{"formula": "Hf2 S1 Tl2", "sg": "P-3m1", "xc": "r²SCAN", "net moment [μB/atom]": 0.00}
{"formula": "Bi1 Cr2 Li1 O8", "sg": "R3", "xc": "HSE", "calculated least direct gap [eV]": 3.53}
{"formula": "B4 Ir1 Os3", "sg": "P-6m2", "xc": "r²SCAN", "volume [Å³/atom]": 10.4}
{"formula": "TiP (titanium phosphide)", "sg": "Fm-3m", "case": "spin-paired calculation", "xc": "r²SCAN", "energy of formation [eV/atom]": -1.22, "experiment": "TiP (hexagonal, P63/mmc): formation enthalpy -283 kJ/mol (298 K)"}
{"formula": "surface with Br-Si-O-Si(NH)-NH2 dimer units", "xc": "Quantum ESPRESSO (PBE, equivalent core)", "O 1s shift [eV]": -0.44, "Si 2p shift of the left atom [eV]": 1.52}
{"formula": "Rb2 Sn1 Te4 Zn1", "sg": "I-42m", "xc": "r2SCAN+rVV10", "calculated band gap [eV]": 1.00}
{"formula": "tetragonal lanthanum oxychloride", "case": "ion: Cu, by: interstitial, directions: 1", "xc": "r2SCAN (on a learned potential's structures, which DFT didn't relax again where its forces were small, with any size correction from that potential's own relaxations)", "migration barrier for interstitial Cu [eV]": 0.94}
{"formula": "SnS containing 10^16.3 K atoms/cm³, grown at 300 °C and anion richness 0.7 (0 = anion-poor, 1 = anion-rich)", "xc": "VASP (PBEsol with hybrid band edges)", "log10 of the holes per cm³": 17.72, "acceptor level [eV]": 0.00140, "log10 of the solubility per cm³": 19.15, "supersaturation [eV]": -0.491}
{"formula": "CrVO4-type titanium(III) phosphate", "sg": "Cmcm", "xc": "r²SCAN", "net moment [μB/atom]": 0.00}
{"formula": "Co Σ5(210) grain boundary co-doped with B and Zr", "xc": "Our DFT code (PBE)", "segregation energy [eV per solute]": -1.56, "embrittling potency [eV per solute]": -0.347, "boundary expansion [Å]": 0.984}
{"formula": "B2 YPd", "xc": "r²SCAN", "density [g/cm³]": 7.58, "energy above competing phases [meV/atom]": 34, "cohesive energy [eV/atom]": 5.00, "states at Fermi level [per eV per atom]": 0.56}
{"formula": "Al3 Sr1", "sg": "Cmcm", "xc": "a learned potential, on a structure that the potential relaxed and DFT didn't", "volume by a learned potential, on a structure that it relaxed and DFT didn't [Å³ per atom]": 23.62, "formation energy by a learned potential, on a structure that it relaxed and DFT didn't [eV per atom]": -0.268, "energy above rivals by a learned potential, on a structure that it relaxed and DFT didn't [meV per atom]": 11}
{"formula": "Ba1 O4 Sn1 Sr1", "sg": "I4mm", "xc": "r2SCAN+rVV10", "calculated band gap [eV]": 3.56}
{"formula": "Bi1 O7 Pb1 Re1", "sg": "R-3", "xc": "r2SCAN+rVV10", "net moment [μB/atom]": 0.00}
{"formula": "Ag3 Cl1 Se4", "sg": "R3m", "xc": "r2SCAN+rVV10", "energy of formation [eV/atom]": -0.15}
{"formula": "Ge on GaAs at −0.5% strain, anion first", "xc": "VASP (PBE)", "remark": "positive if it keeps its carrier in the second material", "valence band offset [eV]": -0.244, "conduction band offset [eV]": -0.229}
{"formula": "TiN-gated GaN with a 9-monolayer nitride barrier (layer sequence 7×Al, 2×Ga) and In in channel monolayer 3 at strain ε = −1%", "xc": "Our DFT code (LDA)", "remark": "planes in order from the GaN", "sheet density [10¹²/cm²]": 12.3, "mean barrier height [eV]": 2.02, "least buckling of a nitride plane [Å]": 0.57, "depth of the electron gas [Å]": 5.58, "subband splitting [eV]": 1.05}
{"formula": "B2 La1 Rh3", "sg": "P6/mmm", "xc": "r2SCAN+rVV10", "net moment [μB/atom]": 0.00}
{"formula": "Si: the Si(001) surface with 1 F added and 3 Si removed, structure c3ea34", "xc": "Our DFT code (PBEsol)", "energy from the start [eV]": -1.15}
{"formula": "Be2 Ir3", "sg": "I4/mmm", "xc": "r²SCAN", "density [g/cm³]": 16.69, "energy above competing phases [meV/atom]": 386, "cohesive energy [eV/atom]": 5.87, "states at Fermi level [per eV per atom]": 0.59}
{"formula": "Hf4 Na1 Si1 Sn2 (110)", "sg": "I4/mcm", "xc": "r²SCAN", "surface energy [J/m2]": 0.90}
{"formula": "Cl1 H1 Th1", "sg": "R-3m", "xc": "r2SCAN+rVV10", "net moment [μB/atom]": 0.00}
{"formula": "4-coordinated vacancy neighboring a pair of dopant atoms in Sc-doped HfO2 for Δμ(O) = −3 eV", "xc": "Our DFT code (r2SCAN, Freysoldt)", "depth of the first electron [eV]": 1.45, "relaxation energy of the first electron [eV]": 1.06}
{"formula": "NbN-gated GaN with a 14-monolayer nitride barrier (layer sequence 9×Al, 1×In, 4×Al) and In in channel monolayer 3 at strain ε = −2%", "xc": "Our DFT code (LDA)", "remark": "planes in order from the GaN", "sheet density [10¹²/cm²]": 18.7, "least buckling of a nitride plane [Å]": 0.57, "depth of the electron gas [Å]": 5.60, "subband splitting [eV]": 1.06}
{"formula": "Cd1 P12 Pb1 Sb2", "sg": "Pnma", "case": "H_i", "xc": "the study of a defect (r2SCAN, against HSE06's band edges)", "defect's formation energy in mid-gap, under the growth that favours it [eV]": 1.35, "formation energy of interstitial H⁺ at the valence-band top [eV]": 1.12}
{"formula": "Ac1 Br1 C1", "sg": "C2/m", "xc": "optB86b-vdW", "volume [Å³/atom]": 27.3}
{"formula": "PbVO3", "sg": "P4mm", "xc": "r2SCAN+U", "net moment [μB/atom]": 0.00}
{"formula": "antifluorite potassium hexachloropalladate(IV)", "xc": "HSE06+D3", "calculated least direct gap [eV]": 2.28, "density [g/cm³]": 2.99, "energy above competing phases [meV/atom]": -68}
{"formula": "NaLi2TaSe4", "sg": "P-42m", "xc": "r2SCAN+rVV10", "volume [Å³/atom]": 33.9}
{"formula": "CHA-type silica", "case": "start: r²SCAN", "xc": "G0W0@r2SCAN", "least direct gap by G0W0 from r2SCAN [eV]": 10.11, "excess of the least direct gap over the band gap by G0W0 from r2SCAN [eV]": 0.00, "experiment": "SiO2 (P42/mnm): optical gap 8.75 eV (single crystal, 290 K, optical absorption threshold)"}
{"formula": "Na2Si3O7 (sodium trisilicate)", "sg": "C2/c", "xc": "r²SCAN", "net moment [μB/atom]": 0.00}
{"formula": "H in Rh at −1.5 GPa (c_Ir = 10 ppm, T = 175 °C)", "xc": "PBE with harmonic transition-state theory and trapping", "remark": "positive pressure is hydrostatic tension", "log10 of the apparent D in m²/s": -11.90}